{"compound": "lanthanum cerium gold telluride La2CeAu3Te3", "space_group": "P-62m, #189", "method": "GGA-PBE", "largest local moment [μB]": 0.90, "magnetisation μ0M [T]": 0.00, "magnitude of the spin polarization at the Fermi level [%]": 0.0, "FM stabilisation energy against the most favourable competing order [meV per magnetic atom]": -30}
{"compound": "Li3AsF6", "space_group": "P-1", "method": "r²SCAN", "theoretical minimum direct band gap [eV]": 5.91}
{"compound": "titanium molybdenum beryllium carbide TiMoBe4C4", "space_group": "P63/mmc, #194", "method": "r²SCAN", "volume per atom [Å3/atom]": 8.1}
{"compound": "Sb2Te3", "space_group": "Pmmn", "measured": "Sb2Te3 (rhombohedral tetradymite-type, R-3m): band gap 0.26 eV (4.2 K, tunnelling spectroscopy)", "method": "r²SCAN+D4", "theoretical E_gap [eV]": 0.00}
{"compound": "lead copper scandium oxide PbCu2Sc2O5", "space_group": "C2/m, #12", "method": "r²SCAN+rVV10", "formation energy per atom [eV/atom]": -2.29}
{"compound": "ScIr3B4", "space_group": "P63/m", "method": "r²SCAN", "bulk modulus K [GPa]": 275}
{"compound": "intermetallic Ta2Ni", "space_group": "Fddd, #70", "method": "GGA-PBE", "magnetization M [Bohr magnetons per atom]": 0.00}
{"compound": "scandium nickel germanide Sc2NiGe", "space_group": "Amm2, #38", "method": "GGA-PBE", "magnetization M [Bohr magnetons per atom]": 0.00}
{"compound": "Ga2Si2O7", "space_group": "C2/m, #12", "method": "r²SCAN", "magnetization M [Bohr magnetons per atom]": 0.00}
{"compound": "Li5OBr3", "space_group": "Imm2, #44", "method": "GGA-PBE", "magnetization M [Bohr magnetons per atom]": 0.00}
{"compound": "cesium protactinium fluoride Cs2PaF7", "space_group": "Pmmn, #59", "measured": "Cs2PaF7 (C2/c): volume 18.07 Å³/atom (100 K, diffraction)", "method": "r²SCAN", "volume per atom [Å3/atom]": 23.0}
{"compound": "calcium zinc germanide Ca3Zn5Ge", "space_group": "Ima2, #46", "method": "GGA-PBEsol", "volume per atom [Å3/atom]": 20.0}
{"compound": "lanthanum telluride LaTe2", "space_group": "P-62m, #189", "method": "GGA-PBE", "magnetization M [Bohr magnetons per atom]": 0.00}
{"compound": "rubidium thallium oxide RbTlO", "space_group": "C2/m, #12", "method": "HSE", "theoretical E_gap [eV]": 1.94}
{"compound": "PtI3Cl", "space_group": "Cc", "method": "HSE", "theoretical E_gap [eV]": 1.23}
{"compound": "BiHf2O3F5", "space_group": "Cm", "method": "HSE", "theoretical E_gap [eV]": 4.39}